Task: estimate the DFT (r2SCAN) result for Co1 Cr4 Mn1 O8 (space group F-43m).
Answer: magnetic moment per atom 0.3 μ_B/atom

Q: What does DFT (LDA) give for GeSb2Se4 (space group R3m) (remark: doubtful: it includes the strain energy of another functional's geometry)?
A: The energy per atom referenced to the I-4m2 structure is -97.16 meV atom⁻¹.

Q: What does PET-MAD-S 1.6+D3(BJ) (machine-learned potential) give for trigonal Te (space group P3₁21) (under biaxial strain of -1% in the (0001) plane) (remark: without LO-TO splitting)?
A: The highest phonon wavenumber at q = 0 (without LO–TO splitting) is 135 cm-1.
When unstrained Te (P3121) is measured, the highest zone-centre phonon is 141.2 cm⁻¹ (powder, Raman).

Q: What does DFT (PBEsol) give for Co1 Cu2 Ga1 (space group P4mm)?
A: The ρ is 9.158 g/cm3, the average nearest-neighbor distance is 2.431 Å, the unit-cell edge length a is 2.924 Å, the lattice parameter c is 5.423 Å and the average Ga-site bond length (14 nearest neighbors) is 2.639 Å.

Task: estimate the DFT (LDA) result for Ge2 S1 Se1 (space group Pmn2₁) (+1.6% (010) biaxial strain, out-of-plane dimension fixed) (remark: doubtful).
Answer: effective mass of electrons 0.27 mₑ

Q: What does r2SCAN+rVV10 give for As3N5 (space group Imm2) (+2.4% biaxial strain in the (100) plane, other dimensions held)?
A: The effective mass of electrons is 0.26 mₑ.

Q: What does PBE+D3(BJ) give for Cd1 Mg1 Te2 (space group P-4m2)?
A: The volume per atom is 34 Å³/atom.

Task: estimate the DFT (PBEsol) result for Al3 N7 Sc4 (space group R-3m) (under biaxial strain of -4.5% in the (0001) plane).
Answer: total energy per atom referenced to zero strain 77.34 meV atom⁻¹ and avg. in-plane stress (+ = tension) -29.59 GPa

Q: What does DFT (LDA) give for tetragonal Mn₂Sb (space group P4/nmm) (remark: not the ground state)?
A: The magnetic moment per atom is 2.1 μ_B/atom.
As measured, it has a saturation moment per atom of 0.624 μB (Cu2Sb (C38) type, extrapolated to 0 K, magnetization).

Task: estimate the DFT (r2SCAN) result for RbLiS (space group P63/mmc) (on the lattice of KLiS).
Answer: bulk modulus B0 43 GPa

Task: estimate the revPBE result for Au1 In1 Sn3 (space group Cc).
Answer: E_form 0.0 eV/atom

Task: estimate the RPBE result for alpha-Ti₃AlC₂ (remark: doubtful: it includes the strain energy of another functional's geometry).
Answer: E_form -0.8 eV/atom